Simulation summary

| Crystal | Space group | System | Theory | Remark | Result | measured |
|---|---|---|---|---|---|---|
| orthorhombic ZnSiN2 | Pna21, No. 33 | +3.6% shear strain between [100] and [010] | DD-RSH-CAM | - | computed min. direct gap 5.788 eV; median optical excitation energy 11.37 eV | - |
| InGa4P5 | Cm, No. 8 | on the lattice of InGa4As5 | DFT-r2SCAN | - | computed band gap 1.04 eV | - |
| TiSe2 | R-3m | +0.8% biaxial strain in the (0001) plane | SOGGA | - | Fermi velocity averaged over the Fermi surface 3.659 10⁵ m/s | - |
| VPtS4 | P-3m1, No. 164 | - | SCAN | - | net magnetic moment μ 0.17 μ_B/atom | - |
| Ti2ZnN | P63/mmc | +2.25% shear strain between [0001] and [11-20] | r2SCAN+rVV10 | - | N(E) within ~0.2 eV of E_F 0.493 states/eV per atom | - |
| Ba2SrCdTe4 | Imma, No. 74 | Imma order with 62% unlike pairs | DFT-r2SCAN | - | computed band gap 1.26 eV | - |
| Ba3SrMg4 | P4/mmm, No. 123 | -1.5% uniaxial strain along [001] | DFT-r2SCAN | - | N(E) within ~0.2 eV of E_F 0.815 states/eV per atom; σ (uniaxial, tension positive) -0.292 GPa | - |
| La2Pd2O7 | Fd-3m, No. 227 | - | DFT-HSE06 | - | enthalpy of formation -1.84 eV atom⁻¹ | - |
| Ag2GeS3 | Cmc21, No. 36 | -1.2% uniaxial strain along [010] | DFT-r2SCAN | - | volume 22.3 A^3/atom | unstrained Ag2GeS3 (Cmc21): volume 22.06 Å³/atom (diffraction) |
| La3TiO4Cl5 | Pnma, No. 62 | - | DFT-HSE06 | - | computed min. direct gap 5.151 eV; direction-averaged hole mass m_h (harmonic mean) 0.935 m0 | - |
| CH3F2NOS | P-1, No. 2 | at 2 GPa | DFT (LDA) | - | conduction-band effective mass 1.77 m0 | - |
| Ca2TeSe | P4/mmm, No. 123 | - | DFT (LDA) | - | volume 25.2 A^3/atom | - |
| KIn2GaI4 | P2/m, No. 10 | - | DFT-PBEsol | - | bulk modulus B 17 GPa | - |
| Re3Pt12Cu | P4/mmm | - | DFT-PBEsol | - | elastic stiffness c33 399.1 GPa; elastic stiffness c44 136.8 GPa; Poisson's ratio (Hill) 0.335; longitudinal wave speed c_L in a polycrystal 4.617 km s⁻¹; S-wave velocity of the polycrystalline material 2.299 km s⁻¹; θ_D^el 313.6 K | - |
| In4P2NSb | Pmm2, No. 25 | - | PET-OMat-S (machine-learned potential) | - | lowest zone-center optical phonon frequency (negative if imaginary) 40.22 cm^-1 | - |
| BeHg4Te5 | I-4, No. 82 | +2.4% biaxial strain in the (001) plane | DFT-r2SCAN | - | strain perpendicular to the (001) plane -3.020 % | - |
| Ag7Pb3 | C2/m | at 7.5 GPa | DFT-r2SCAN | - | computed band gap 0.00 eV | - |
| CdInSbTe | R3m, No. 160 | - | WC | doubtful: the gap is so narrow that the bands may be crossed or inverted | computed min. direct gap 0.043 eV | - |
| LaLu5Ru4Ni2 | I4/mmm, No. 139 | - | BEEF-vdW | - | volume 19.3 A^3/atom | - |
| FeCoPtAu5 | Pmm2, No. 25 | - | PET-OMat-S (machine-learned potential) | - | volume 16.2 A^3/atom | - |
| Sr3Fe2O4Cl2 | I4/mmm, No. 139 | - | DFT-HSE06 | - | volume 16.2 A^3/atom | - |
| Mg2AlSi2 | Immm, No. 71 | -1.6% uniaxial strain along [010] | v2-sregTM | - | N(E) within ~0.2 eV of E_F 0.339 states/eV per atom | - |
| PbMgSe2 | Amm2, No. 38 | on the lattice of PbCdSe2 | DFT (LDA) | - | computed band gap 0.50 eV | - |
| LaSc3S6 | Imm2, No. 44 | - | MACE-MPA-0+D3(BJ) (machine-learned potential) | without LO-TO splitting | ω_max(Γ) 378 cm^-1 | - |